{"formula": "SnSSe", "sg": "C2/m", "case": "two-dimensional (2D) nanosheet, 1 layer", "xc": "PBE+D3(BJ)", "nearest-neighbor distance averaged over all atoms [Å]": 2.634, "separation of the outermost nuclei along the surface normal [Å]": 3.265, "lattice parameter along the a axis [Å]": 3.746, "lattice parameter b [Å]": 6.471}
{"formula": "WSSe", "sg": "P-3m1", "xc": "rev-vdW-DF2", "atomic volume [Å³ per atom]": 19.3}
{"formula": "pseudobrookite magnesium dititanate(001) surface", "case": "15.2 Å film", "xc": "LDA", "CBM depth below vacuum [eV]": 4.40}
{"formula": "α-aluminum sulfide", "case": "neutral oxygen interstitial defect, 30-atom cell, Al-rich", "xc": "SevenNet-0+D3(BJ) (machine-learned potential)", "E_f [eV]": -1.12}
{"formula": "β-GaAlO3", "xc": "MACE-MPA-0 (machine-learned potential)", "atomic volume [Å³ per atom]": 10.4}
{"formula": "Sn5SSe9", "sg": "P3m1", "case": "Sb substituting for Se (site 8 of 9), 1 in 27", "xc": "PET-MAD-S 1.6 (machine-learned potential)", "remark": "doubtful: it includes the strain energy of another functional's geometry", "substitution energy E_sub [eV]": 2.15}
{"formula": "Al5PAs4", "sg": "I-4", "case": "neutral aluminum vacancy (next to 4 As), 30-atom cell, from the pure elements", "xc": "PBEsol", "E_f [eV]": 4.22}
{"formula": "ZnCdMg2S4", "sg": "R-3m", "case": "substitutional chlorine impurity at the sulfur site (next to 3 Cd and 3 Mg), 25% Cl", "xc": "PBEsol", "lattice parameter along the a axis [Å]": 3.623, "cell length c [Å]": 42.69, "average distance from the dopant site to its 6 nearest neighbors [Å]": 3.038, "volume change per atom [%]": 14.77}
{"formula": "Sn4PbSe5(100) surface", "sg": "I4/mmm", "case": "4.2 Å film", "xc": "PET-OMAD-S (machine-learned potential)", "surface energy [J/m^2]": 0.24}
{"formula": "AlGaAsSb(11-20) surface", "sg": "P3m1", "case": "6.3 Å film", "xc": "PBE", "CBM depth below vacuum [eV]": 4.53}
{"formula": "TaHf3SSe7", "sg": "Cm", "case": "two-dimensional (2D) nanosheet, 1 layer", "xc": "PBE+D3(BJ)", "energy of cleavage [J/m^2]": 0.47}
{"formula": "AlBN2", "sg": "Pmc21", "case": "(010) surface, 15.0 Å film", "xc": "TPSS", "remark": "doubtful: it includes the strain energy of another functional's geometry", "surface energy [J/m^2]": 2.88}
{"formula": "Sn2GeSi", "sg": "P3m1", "case": "neutral germanium vacancy (next to 3 Si and 1 Sn), 32-atom cell", "xc": "PBEsol", "near-Fermi-level density of states (DOS, window half-width ≈ 0.4 eV) [states/eV per atom]": 0.239}
{"formula": "Hf2CuSb3", "sg": "P-4m2", "case": "substitutional zinc impurity at the copper site, 1 in 4", "xc": "PBE", "near-Fermi-level density of states (DOS, window half-width ≈ 0.4 eV) [states/eV per atom]": 0.526}
{"formula": "ScSbSe2Te", "sg": "R3m", "xc": "PBE+D3(BJ)", "bulk modulus K [GPa]": 43}
{"formula": "Ga6Te3SeS2", "case": "sheet", "xc": "PBE", "remark": "doubtful", "VBM depth below vacuum [eV]": 5.64}
{"formula": "β-Si3N4", "sg": "P63/m", "case": "neutral Li interstitial, 28-atom cell", "xc": "PBEsol", "displacement d_max of the most displaced host atom [Å]": 0.065}
{"formula": "Pt2SSe3", "sg": "Pm", "xc": "r2SCAN+rVV10", "near-Fermi-level density of states (DOS, window half-width ≈ 0.2 eV) [states/eV per atom]": 0.076}
{"formula": "Cu2Ni(111) surface", "sg": "Fm-3m", "case": "6.3 Å film", "xc": "PBE", "surface energy [J/m^2]": 0.85}
{"formula": "HfTiRuN3", "sg": "P3m1", "case": "neutral Ti vacancy, 24-atom cell", "xc": "PBEsol", "remark": "doubtful: the average over energy may be far from the value at the Fermi level itself, and can even change the other way", "near-Fermi-level density of states (DOS, window half-width ≈ 0.4 eV) [states/eV per atom]": 0.155}
{"formula": "Co5Fe2(100) surface", "sg": "C2/m", "case": "7.9 Å film", "xc": "PBE", "net magnetization [Bohr magnetons per atom]": 2.02}
{"formula": "NiCoVSi3", "sg": "R3m", "xc": "HSE03", "calculated bandgap [eV]": 0.56}
{"formula": "Sr3HfTi2O9", "sg": "P4/mmm", "xc": "PBE", "lattice parameter along the a axis [Å]": 4.026, "cell length c [Å]": 11.98}
{"formula": "cadmium chloride (CdCl2)", "sg": "Pnnm", "case": "(001) slab, 7.8 Å film", "xc": "HSE06", "calculated direct gap E_g,dir [eV]": 4.113, "experiment": "bulk CdCl2 (R-3m): band gap 6.4 eV (single crystal, near-normal-incidence reflectance)"}
{"formula": "titanium monosilicide (TiSi)", "sg": "Cmmm", "case": "substitutional manganese impurity at the titanium site, 1 in 16", "xc": "PBE", "lattice parameter along the a axis [Å]": 3.632, "lattice parameter b [Å]": 4.201, "cell length c [Å]": 3.798, "average distance from the dopant site to its 12 nearest neighbors [Å]": 2.700, "volume change per atom [%]": -0.909}
{"formula": "3C-aluminum nitride(110) surface", "case": "4.7 Å film", "xc": "PBE+D3(BJ)", "CBM depth below vacuum [eV]": 3.60, "experiment": "AlN (wurtzite, P63mc): electron affinity 1.9 eV (298 K)"}
{"formula": "Al2InSc2N5", "sg": "R3m", "xc": "LDA", "calculated largest energy gap near the Fermi level [eV]": 1.173, "calculated energy gap between occupied and unoccupied states [eV]": 1.173}
{"formula": "KCs2TeH", "sg": "P4/mmm", "xc": "PET-OMat-S (machine-learned potential)", "remark": "doubtful: the cell and its end members may not have kept one structure", "mixing energy relative to K3TeH and Cs3TeH in the Pm-3m structure [meV/atom]": 27.08}
{"formula": "ZrHf2S4Te2", "case": "neutral tellurium on the hafnium site in a sheet, 36-atom cell, from the pure elements", "xc": "SevenNet-0 (machine-learned potential)", "E_f [eV]": 4.42}
{"formula": "Sr2ZnN2", "sg": "I4/mmm", "case": "Ag substituting for Zn, 1 in 5", "xc": "revPBE+D3(BJ)", "remark": "doubtful", "M_tot per cell [Bohr magnetons]": 0.320, "largest local spin magnetic moment μ_spin [Bohr magnetons]": 0.067}
{"formula": "AlGa4PAs4", "sg": "Cm", "case": "neutral aluminum on the gallium site (site 2 of 4), 30-atom cell", "xc": "PBEsol", "calculated largest energy gap near the Fermi level [eV]": 1.036, "calculated energy gap between occupied and unoccupied states [eV]": 1.036}
{"formula": "laitakarite (Bi4Se3)", "sg": "R-3m", "case": "substitutional antimony impurity at the bismuth site (6-fold site), 1 in 16", "xc": "PBE+D3(BJ)", "calculated energy gap between occupied and unoccupied states [eV]": 0.000}